Simulation summary

| Crystal | Space group | Theory | Average volume per atom [Å3/atom] | lab value |
|---|---|---|---|---|
| AgSb2AlSe5 | P3m1 | rev-vdW-DF2 | 23.7 | - |
| FeCo | P-6m2 | EAM (force field) | 11.3 | FeCo (Pm-3m): volume = 11.66 Å³/atom (diffraction) |
| Zn2SSe | P3m1 | PBE | 21.8 | - |
| TiZr2Pb3O9 | P3m1 | PBE | 14.3 | - |